{"formula": "Ti3Te2", "sg": "I4/mmm", "xc": "r2SCAN+D4", "largest atomic moment [μB]": 0.95, "magnetisation [T]": 0.00, "size of the spin polarisation at Fermi level [%]": 0.00, "lead of parallel spins over the best other order [meV per magnetic atom]": -48}
{"formula": "AgZnInS3", "sg": "Cm", "xc": "phonons at Γ and the response to a field (r2SCAN+rVV10)", "static permittivity, as AMSET was given it": 9.3, "polar phonon's effective energy [meV]": 35}
{"formula": "Mg2ZrO4", "sg": "C2/m", "xc": "DFT-HSE06", "computed band gap [eV]": 5.57}
{"formula": "YbCuW2O8", "sg": "P2/c", "xc": "r2SCAN+U", "remark": "the magnetic order is undecided", "largest atomic moment [μB]": 0.73, "magnetisation [T]": 0.08, "size of the spin polarisation at Fermi level [%]": 100, "lead of parallel spins over the best other order [meV per magnetic atom]": -3}
{"formula": "Hf2GaC", "sg": "P63/mmc", "xc": "DFT-r2SCAN", "density [g/cm³]": 11.24, "energy above competing phases [meV/atom]": 20, "cohesive energy [eV/atom]": 6.64, "states at Fermi level [per eV per atom]": 0.25}
{"formula": "Nb4SiC2", "sg": "Cmcm", "xc": "anisotropic Eliashberg theory in r2SCAN", "superconducting temperature by anisotropic Eliashberg theory in r2SCAN, with any correction for spin-orbit coupling [K]": 0.7}
{"formula": "Li5Mn6O12", "sg": "P1", "case": "temperature: 300", "xc": "Boltzmann equation in PET-OMat, on a structure that the potential relaxed and DFT didn't", "remark": "without scattering by spins", "mean lattice thermal conductivity at 300 K by the Boltzmann equation in a learned potential [W/(m K)]": 3.55, "lattice thermal conductivity in its best direction at 300 K by the Boltzmann equation in a learned potential [W/(m K)]": 5.75, "lattice thermal conductivity in its worst direction at 300 K by the Boltzmann equation in a learned potential [W/(m K)]": 1.91, "ratio of the best direction's lattice thermal conductivity to the worst's at 300 K by the Boltzmann equation in a learned potential": 3.02, "mean lattice thermal conductivity with one isotope of each element at 300 K by the Boltzmann equation in a learned potential [W/(m K)]": 3.56, "lattice thermal conductivity along a at 300 K by the Boltzmann equation in a learned potential [W/(m K)]": 3.65}
{"formula": "Ba2AuBi", "sg": "Fm-3m", "case": "wavelength: 850, thickness: 1500, diameter: 30, bias: 3, gap: HSE06, bands: hse06, electron mobility: 150, hole mobility: 110", "xc": "a device simulation on DFT inputs", "remark": "with an input set by hand", "mobility of electrons in the photodiode [cm²/(V s)]": 150.0, "mobility of holes in the photodiode [cm²/(V s)]": 110.0}
{"formula": "ordered CdTe0.75S0.25", "sg": "Pmm2", "xc": "Boltzmann equation in r2SCAN+rVV10", "ratio of the best direction's lattice thermal conductivity to the worst's at 300 K by the Boltzmann equation in r2SCAN": 1.20, "lattice thermal conductivity in its worst direction at 300 K by the Boltzmann equation in r2SCAN [W/(m K)]": 3.03, "mean width of the phonons, as a share of their frequency, in r2SCAN with dispersion forces at 300 K [%]": 2.6, "mean lattice thermal conductivity at 300 K by the Boltzmann equation in r2SCAN [W/(m K)]": 3.24}
{"formula": "KCu2NbSe4", "sg": "Ama2", "xc": "phonons at Γ and the response to a field (r2SCAN)", "static permittivity, as AMSET was given it": 12.4, "polar phonon's effective energy [meV]": 10}
{"formula": "Mg3Se2S", "sg": "P-3m1", "xc": "DFT-r2SCAN", "energy of formation [eV/atom]": -1.52}
{"formula": "LaRuSi", "sg": "P4/nmm", "xc": "r2SCAN+rVV10", "net moment [μB/atom]": 0.00}
{"formula": "NaSn3Se4(221)", "sg": "Cmmm", "xc": "r2SCAN+rVV10", "surface energy [J/m2]": 0.39}
{"formula": "V2O3F3", "sg": "P1", "xc": "DFT-r2SCAN", "energy of formation [eV/atom]": -2.83}
{"formula": "Zr6ON", "sg": "P-31c", "xc": "DFT-r2SCAN", "energy of formation [eV/atom]": -1.26}
{"formula": "alpha-silver aluminium oxide", "xc": "G0W0 with the Bethe-Salpeter equation (from r2SCAN)", "energy of the lowest direct exciton by G0W0 and the Bethe-Salpeter equation [eV]": 3.65, "computed binding energy of the exciton that the optical gap counts [eV]": 0.51}
{"formula": "Ti2Pd2Au", "sg": "Cmcm", "xc": "DFT-PBEsol", "energy of formation [eV/atom]": -0.58}
{"formula": "L12 YPt3", "sg": "Pm-3m", "observed": "volume 16.84 Å³/atom (diffraction)", "xc": "DFT-PBEsol", "volume [Å³/atom]": 16.8}
{"formula": "BiSc3Te2", "sg": "Immm", "case": "(010) surface", "xc": "DFT-r2SCAN", "work function [eV]": 3.44}
{"formula": "AgGa(SeO4)2", "sg": "C2/m", "xc": "DFT-HSE06", "energy of formation [eV/atom]": -0.83}
{"formula": "orthorhombic copper germanium selenide", "sg": "Imm2", "xc": "DFT-r2SCAN", "bulk modulus [GPa]": 68}
{"formula": "Ba4In2Te2S5", "sg": "P4/mbm", "xc": "HSEsol", "static permittivity": 13.6}
{"formula": "CdZnPb2As4", "sg": "I-4", "xc": "r2SCAN+rVV10", "remark": "without scattering by electrons; metallic, and in good metals electrons carry most of the heat; the lattice part leaves out scattering by electrons, so may be too high", "lattice thermal conductivity along a at 300 K by the Boltzmann equation in r2SCAN [W/(m K)]": 8.14, "lattice thermal conductivity along b at 300 K by the Boltzmann equation in r2SCAN [W/(m K)]": 8.14, "lattice thermal conductivity along c at 300 K by the Boltzmann equation in r2SCAN [W/(m K)]": 7.32, "mean lattice thermal conductivity with one isotope of each element at 300 K by the Boltzmann equation in r2SCAN [W/(m K)]": 7.92, "lattice thermal conductivity in its best direction at 300 K by the Boltzmann equation in r2SCAN [W/(m K)]": 8.14}
{"formula": "Nd5Bi4Te", "sg": "I4/m", "xc": "r2SCAN+rVV10", "volume [Å³/atom]": 33.6}
{"formula": "CsAcNb2O7", "sg": "P4/mmm", "xc": "DD-r2SCANH with spin-orbit coupling", "computed band gap [eV]": 4.03}
{"formula": "ScTa3O9", "sg": "P21/m", "xc": "DFT-r2SCAN", "net moment [μB/atom]": 0.00}
{"formula": "CaPtO3", "sg": "Cmcm", "xc": "DFT-r2SCAN", "density-of-states mass of the electrons [mₑ]": 3.89, "density-of-states mass of the holes [mₑ]": 7.85, "electrons' least distance to the next band, among the states near their edge [eV]": 0.00, "electron mass in the lightest direction [mₑ]": 0.77, "electron mass in the heaviest direction [mₑ]": 6.77, "distance from the electrons' edge to the other spin's [eV]": 0.00}
{"formula": "Sr3GaN3", "sg": "P63/m", "xc": "r2SCAN+rVV10", "energy of formation [eV/atom]": -0.86}
{"formula": "Co(NO3)2·2H2O", "sg": "P21/c", "xc": "r2SCAN+U+rVV10", "density [g/cm³]": 2.60, "energy above competing phases [meV/atom]": -17}
{"formula": "Na3Sr2TaO6(010)", "sg": "Fddd", "xc": "DFT-r2SCAN", "surface energy [J/m2]": 0.68}
{"formula": "GaNbI8", "sg": "C2/m", "case": "temperature: 600, bands: hse06, carriers: holes, doping: 19", "xc": "phonons at Γ and the response to a field (r2SCAN+U)", "static permittivity, as AMSET was given it": 6.3, "polar phonon's effective energy [meV]": 15}
{"formula": "BeAl2Te4", "sg": "I-4", "xc": "DFT-r2SCAN", "lattice thermal conductivity in its best direction at 300 K by the Boltzmann equation in r2SCAN [W/(m K)]": 9.93}